Simulation summary

β-Li3N (space group No. 194), start: r²SCAN by G₀W₀@r2SCAN → lowest direct r2SCAN+G0W0 bandgap 3.82 eV, difference between the direct and fundamental band gaps (G0W0 from r2SCAN) 1.03 eV
Li5MgN3Sr (space group No. 160) by DFT (r2SCAN) → E_f -0.56 eV/atom
MgNiO2 (space group No. 166) by r2SCAN+U, quasi-harmonic to first order → average linear thermal expansion coefficient at 300 K (r2SCAN+U) 10.0 10⁻⁶/K, mean linear thermal expansion coefficient from 300 to 1000 K calculated with r2SCAN+U 11.9 10⁻⁶/K, r2SCAN+U Grüneisen parameter γ at 300 K 1.57
BiPtRb (space group No. 198) by DFT (r2SCAN) → total magnetic moment per atom 0.00 μB per atom
AlMn2O6Re (space group No. 14) by DFT (r2SCAN) → highest magnetic moment on any atom 4.06 μB, saturation magnetization 0.00 T, energy gain of the FM state over the most stable alternative spin configuration -72.3 meV per magnetic atom
K2NaMnF6 (space group I4/mmm) by DFT (r2SCAN) → theoretical E_gap 1.11 eV
LuYCl6 (space group R3) by r2SCAN0 → energy above the convex hull of competing phases 1 meV per atom
AsTe2Zr2 (space group No. 166) by r2SCAN+D4 → crystal density 6.42 g/cm³, energy above the convex hull of competing phases -16 meV per atom, DOS at EF 0.34 per eV per atom
CrGe3Pr (space group No. 194) by DFT (r2SCAN) (remark: 4f moments left out) → highest magnetic moment on any atom 2.75 μB, saturation magnetization 0.00 T, spin polarization ratio at the Fermi energy (absolute value) 0.0 %, energy gain of the FM state over the most stable alternative spin configuration -62 meV per magnetic atom
Cs2GaNaP2 (space group No. 72) by rev-vdW-DF2 → crystal density 4.03 g/cm³ [measured: Cs2GaNaP2 (phase not stated): density 4.01 g/cm³ (orthorhombic, X-ray density)]
LuMgO6V2 (space group No. 7) by r2SCAN+U → total magnetic moment per atom 0.00 μB per atom
BaClO2Sb (space group No. 63) by DFT (PBE) → mean atomic volume 21.8 A^3/atom [measured: volume 20.63 Å³/atom (diffraction)]
Ca3ScSb3 (space group R3c) by r2SCAN+rVV10 → crystal density 4.47 g/cm³, atomisation energy per atom 3.97 eV/atom
Ba2CuI2O2 (space group No. 139) by DFT (r2SCAN) → total magnetic moment per atom 0.00 μB per atom
Na2CoO3 (space group C2/m) by DFT (r2SCAN) → highest magnetic moment on any atom 0.79 μB, saturation magnetization 0.00 T, energy gain of the FM state over the most stable alternative spin configuration -1 meV per magnetic atom
EuO3U (space group No. 62) by DFT (r2SCAN) → E_f -3.40 eV/atom
UAuSi (space group P-6m2) by DFT (PBE) → total magnetic moment per atom 0.00 μB per atom
AuLuTh (space group No. 62) by DFT (r2SCAN) → mean atomic volume 26.4 A^3/atom
In2O12TeTi3 (space group No. 35) by DFT (r2SCAN) → bulk modulus 199 GPa
F6KMnW (space group No. 146) by r2SCAN+U → highest magnetic moment on any atom 4.26 μB, saturation magnetization 0.16 T, energy gain of the FM state over the most stable alternative spin configuration -6 meV per magnetic atom
Ba2IrO6Sc (space group No. 225) by DFT (r2SCAN) → O2 release energy 4.26 eV per molecule, first-stage gravimetric O2 release capacity 4.4 %
Ca2CuZn2P3 (space group P3m1) by hybrid DFT (HSE06) → theoretical smallest direct band-gap energy Eg,dir 1.32 eV
O2Ti (space group No. 194) by DFT (PBE) → E_f -3.00 eV/atom [measured: O2Ti (rutile, P42/mnm): formation enthalpy -944 kJ/mol, or -3.261 eV/atom (298 K)]
BeCl5Fe (space group No. 15) by r2SCAN+U → mean atomic volume 22.8 A^3/atom